Computed values

r2SCAN gives cubic Nb3Au [Pm-3n] (+1.5% isotropic strain within the (111) plane) a lowest optical phonon at the zone centre (negative if imaginary) of 75.57 cm⁻¹. HSE12s gives W2AlC [P63/mmc] a calculated band gap of 0.00 eV. SevenNet-0 (machine-learned potential) gives rhombohedral La2Rh [R-3m] an energy of formation of -0.57 eV per atom. PBEsol predicts that monoclinic NiP2 (+1.5% isotropic strain within the (010) plane) has an energy relative to the unstrained cell of 5.129 meV/atom and a mean in-plane stress, positive in tension of 3.869 GPa. HSE06 predicts that tetragonal NaAgAl2S4 [I-4] (remark: without LO-TO splitting) has a top optical phonon of 445 cm⁻¹. r2SCAN+rVV10 predicts that monoclinic ordered CsCdBr0.5Cl2.5 [Cm] has a mean electron mass of 0.41 electron masses. SG4 gives tetragonal BeZnS2 [P-4m2] a longitudinal speed of sound in a polycrystal of 6.540 km/s, a transverse speed of sound in a polycrystal of 3.612 km/s and an elastic Debye temperature of 470.6 K. PBEsol gives cubic Cs2LiScCl6 [Fm-3m] (at a pressure of 1 GPa) a volume of 25.2 Å³ per atom. In the lab, Cs2LiScCl6 (R-3m) at ambient pressure shows a volume of 27.66 Å³/atom (diffraction).